Task: estimate the GGA-PBE result for the (100) face of orthorhombic Hf1 Si4 Zr1 in No. 51 (7.3 Å film).
Answer: mean NN distance 2.525 Å, slab thickness between the outermost nuclei 5.754 Å and shortest interatomic distance 2.387 Å

Task: estimate the r²SCAN result for a nanosheet of trigonal Se1 Te1 Zr1 in No. 156 (2 layers).
Answer: DOS within ~0.2 eV of EF 0.181 states/eV per atom

Task: estimate the r²SCAN result for W_Ta^× in orthorhombic N2 Ta1 W1 in No. 25 (32-atom cell).
Answer: average outward relaxation of the first-neighbor shell around the defect 0.000 Å and maximum atomic displacement in the host lattice 0.021 Å

Q: What does GGA-PBEsol give for a nanosheet of Br2 Mg1?
A: The electron affinity (EA) is 3.19 eV.

Q: What does GGA-PBEsol give for cubic CsPbBr3 in Pm-3m?
A: The cell volume per atom is 40.5 A^3/atom.
As measured, it has a volume of 40.45 Å³/atom (diffraction).

Q: What does GGA-PBEsol give for a neutral Re vacancy in NbReSi in P31m (27-atom cell)?
A: The DOS within ~0.4 eV of EF is 0.483 states/eV per atom.

Q: What does GGA-PBEsol give for the (11-20) surface of ferroelectric LiTaO3 in R3c (5.1 Å film)?
A: The mean NN distance is 1.861 Å, the slab thickness between the outermost nuclei is 4.753 Å and the shortest interatomic distance is 1.803 Å.

Q: What does GGA-PBEsol give for AuCuAl4 in I422?
A: The heat of formation is -0.21 eV per atom.

Q: What does r2SCAN+rVV10 give for RhCoNi3 in Imm2 (remark: doubtful: it includes the strain energy of another functional's geometry)?
A: The enthalpy of mixing ΔH_mix from the Immm end members RhCo4 and RhNi4 is -8.250 meV per atom.

Task: estimate the LDA result for Cr_W (next to 12 Al) in orthorhombic Al5 Cu1 W2 in No. 65 (under +1.6% of biaxial strain in the (110) plane, 25% Cr).
Answer: DOS within ~0.4 eV of EF 0.306 states/eV per atom, spin polarization near EF 6.42 %, total spin moment per cell 0.145 μ_B and largest atomic spin magnetic moment 0.200 μ_B

Q: What does LDA give for monoclinic Ge3 Sn2 in No. 8?
A: The bulk modulus B0 is 58 GPa.

Task: estimate the r2SCAN+D3(BJ) result for a neutral Mo vacancy in NbMoS2Se2 in P-6m2 (24-atom cell, from the pure elements).
Answer: energy of formation 5.50 eV

Task: estimate the r²SCAN result for cubic Pb3 Sr1 in No. 221.
Answer: DOS within ~0.4 eV of EF 0.406 states/eV per atom

Q: What does r²SCAN give for the (11-20) face of hexagonal N1 Na1 Sn1 in No. 186 (5.0 Å film) (remark: doubtful: it includes the strain energy of another functional's geometry)?
A: The surface energy is 0.89 J m-2.

Q: What does LDA give for the (001) face of tetragonal In in No. 139 (6.8 Å film) (remark: doubtful: it includes the strain energy of another functional's geometry)?
A: The surface energy is 0.57 J m-2.
In the lab, In (I4/mmm) shows a mean surface energy of 0.63 J/m² (generally measured just below the melting point).

Task: estimate the LDA result for a sheet of WMoS2Te2 in Pm (2 layers).
Answer: workfunction 5.08 eV

Q: What does mBJ give for V_Ge^× (site 1 of 2) in trigonal Ge3 N4 in No. 159 (28-atom cell) (remark: doubtful)?
A: The theoretical largest eigenvalue gap in the neighborhood of the Fermi level is 1.090 eV.

Task: estimate the PW91 result for the (010) face of monoclinic Al1 As2 Ga1 in No. 8 (9.9 Å film).
Answer: theoretical Eg^dir 1.664 eV

Q: What does LDA give for the (010) face of orthorhombic Pd1 Pt1 Si2 in No. 26 (6.1 Å film)?
A: The workfunction is 5.04 eV.

Q: What does HSE06@PBE give for the (11-20) face of rhombohedral Al1 Ga1 Sb2 in No. 160 (8.6 Å film)?
A: The electron affinity (EA) is 3.79 eV.

Q: What does MACE-MPA-0 (machine-learned potential) give for PbSn2SSe2 in P3m1?
A: The second-order elastic constant C44 is 28.26 GPa and the ν (Hill average) is 0.318.

Q: What does WC give for monoclinic Ge2 Pd1 Pt3 Si2 in No. 6?
A: The DOS within ~0.4 eV of EF is 0.265 states/eV per atom.

Q: What does GGA-PBE give for the (11-20) face of rhombohedral Cd1 Pb1 S1 Se1 in No. 160 (4.0 Å film)?
A: The electron affinity (EA) is 3.33 eV.

Q: What does GGA-PBE give for V_Ca^× in cubic Ca1 Si2 in No. 212 (24-atom cell) (remark: doubtful)?
A: The total spin moment per cell is 0.486 μ_B and the largest atomic spin magnetic moment is 0.012 μ_B.

Q: What does GGA-PBEsol give for the (111) face of AuCu3-type YSn3 in No. 221 (13.4 Å film)?
A: The workfunction is 3.98 eV.

Task: estimate the r²SCAN result for a neutral S vacancy in KAuS in Cmcm (24-atom cell).
Answer: average outward relaxation of the first-neighbor shell around the defect -0.233 Å and maximum atomic displacement in the host lattice 0.383 Å

Q: What does PET-MAD-S 1.6 (machine-learned potential) give for Si_Sb in tetragonal Bi1 La4 Sb1 in No. 107 (1 in 5)?
A: The substitutional energy is 1.35 eV.

Task: estimate the GGA-PBE result for the (010) face of orthorhombic WP2 (5.6 Å film).
Answer: mean NN distance 2.318 Å, slab thickness between the outermost nuclei 4.616 Å and shortest interatomic distance 2.239 Å

Task: estimate the GGA-PBEsol result for the (001) face of monoclinic Fe1 Ni1 in No. 12 (17.0 Å film).
Answer: DOS within ~0.2 eV of EF 0.893 states/eV per atom, spin polarization near EF -60.03 % and largest atomic spin magnetic moment 2.875 μ_B

Q: What does GGA-PBE give for a neutral S-on-Se antisite in SnSeS in Imma (24-atom cell, from the pure elements)?
A: The energy of formation is -0.01 eV.

Q: What does GGA-PBEsol give for Sn_Ge^× in tetragonal Ge1 Si6 Sn1 in No. 111 (32-atom cell)?
A: The average outward relaxation of the first-neighbor shell around the defect is 0.139 Å and the maximum atomic displacement in the host lattice is 0.140 Å.

Q: What does GGA-PBEsol give for the (001) face of orthorhombic B1 Ta2 in No. 60 (11.3 Å film)?
A: The surface energy is 3.16 J m-2.